Simulation summary

Within DFT-HSE06, SrTe in P63/mmc (under uniaxial strain of +1.2% in the [11-20] direction) is found to have a computed lowest direct band-gap energy E_dir of 2.911 eV. In experiments on unstrained SrTe (Fm-3m), the smallest direct gap is 3.6 eV (optical spectroscopy).

Within PBEsol+D3, CsPbCl3 in I4/mcm (at the lattice parameters of CsPbBr3) is found to have a computed lowest direct band-gap energy E_dir of 2.319 eV.

CuAlTe2 in Pm (at 0.5 GPa) was studied in HSE06+D3(BJ) (remark: doubtful), where its computed lowest direct band-gap energy E_dir equals 1.307 eV. When CuAlTe2 (chalcopyrite, I-42d) at ambient pressure is measured, the band gap is 2.06 eV (300 K).

Zn2TiO4 in Imma was studied in HISS, where its computed lowest direct band-gap energy E_dir equals 4.274 eV. Experimentally, Zn2TiO4 (cubic inverse spinel, Fd-3m) has an optical gap of 3.56 eV (direct Tauc plot, phase assigned within multiphase powder, diffuse reflectance Tauc plot).

Within HSE06+D3(BJ), Sn3SeS5 in R3 (ε = -2.25% along [11-20], all other strain components zero) is found to have a computed lowest direct band-gap energy E_dir of 2.117 eV, an E_strained − E_unstrained of 5.158 meV per atom and an applied uniaxial stress (σ > 0 for tension) of -3.374 GPa.

RbAg2RhF6 in R-3 (+0.8% biaxial strain in the (11-20) plane) was studied in SCAN+rVV10, where its computed lowest direct band-gap energy E_dir equals 2.233 eV.

Within DFT-HSE06, K2NiF4-type Ba2ZrO4 (biaxial ε_∥ = -3%, (001) plane) is found to have a computed lowest direct band-gap energy E_dir of 4.979 eV, an E_strained − E_unstrained of 24.78 meV per atom and an average of the two in-plane principal stresses (tension taken as positive) of -8.403 GPa.

K3Br2Cl in Cmcm was studied in DFT-HSE06, where its computed lowest direct band-gap energy E_dir equals 5.722 eV.